PBEsol predicts that IrPt2Sc4Zn in #166 has a volume per atom of 17.2 Å³/atom.
LDA predicts that AsC2Cl4N3 in #63 has a volume per atom of 18.3 Å³/atom.
PBEsol predicts that Cu2HfTe3 in #44 has a volume per atom of 27.6 Å³/atom. In the lab, Cu2HfTe3 (C2/m) shows a volume of 24.42 Å³/atom (diffraction).
PBEsol predicts that FeIr3 in #63 has a volume per atom of 13.4 Å³/atom.
GFN1-xTB (tight binding) gives Ag8Au in #139 ((001) in-plane biaxial strain of +0.5%) a volume per atom of 19.0 Å³/atom.
r2SCAN gives VNiGa in P63/mmc a volume per atom of 12.5 Å³/atom.
r2SCAN gives Ca2In in Cmcm a volume per atom of 33.0 Å³/atom. Experimentally, Ca2In (Pnma) has a volume of 32.53 Å³/atom (diffraction).
PET-OMAD-S (machine-learned potential) gives Zr5W4 in I4/mmm a volume per atom of 18.8 Å³/atom.